| Compound | Symmetry | System | Theory | Mean atomic volume [A^3/atom] | experiment |
|---|---|---|---|---|---|
| Ti8Ga5N4 | P-6m2 | - | r2SCAN | 13.2 | - |
| Sc2ZrTi2N5 | R3m | treated as non-magnetic | r2SCAN | 10.7 | - |
| CaBi6O4(PO4)4 | P-1 | - | r2SCAN | 13.5 | volume = 13.41 Å³/atom (293 K, diffraction) |
| KRh2Sb2 | Pnma | - | r2SCAN+rVV10 | 23.5 | - |
| AcPd2Pb | Pmma | - | r2SCAN | 24.5 | - |
| Pt9Si2As6 | Fm-3m | - | r2SCAN+rVV10 | 19.0 | - |
| InAlSb2 | P-4m2 | - | r2SCAN+rVV10 | 31.8 | - |
| Pd3PtAs8 | P21 | - | r2SCAN+rVV10 | 18.3 | - |
| zirconium diarsenide | P4/nmm | - | r2SCAN | 19.3 | ZrAs2 (Pnma): volume = 18.87 Å³/atom (diffraction) |
| titanium monosulphide | P-6m2 | - | r2SCAN | 14.8 | TiS (R-3m): volume = 14.86 Å³/atom (diffraction) |
| cadmium tin diphosphide chalcopyrite | - | - | r2SCAN+rVV10 | 25.2 | - |
| Hf5Tl2B8 | P-6m2 | - | r2SCAN | 12.8 | - |
| Hf3Os2Au2 | I4/mmm | - | r2SCAN | 17.5 | - |
| Co16Al14SiB | Cmmm | - | r2SCAN | 11.1 | - |
| LaZnAsO | R-3m | - | r2SCAN+rVV10 | 19.3 | - |
| MgNi2O4 | Cccm | - | r2SCAN+U | 9.9 | - |
| Ba2CeYTi2N6 | P-1 | - | r2SCAN | 16.9 | - |
| KLaMnWO6 | P2_1 | - | HSE06 | 13.0 | - |
| Mg3SeS2 | Immm | - | r2SCAN | 18.5 | - |
| LaPt | P63/mmc | - | PBEsol | 25.7 | - |
| Pt5Te4 | I4/m | - | r2SCAN | 23.0 | - |
| Lu2Y2C3 | I-4 | - | r2SCAN+rVV10 | 16.4 | - |
| V2TcFe | Fm-3m | - | r2SCAN | 13.1 | - |
| Sr4SiTeSe | Cc | - | r2SCAN+rVV10 | 32.1 | - |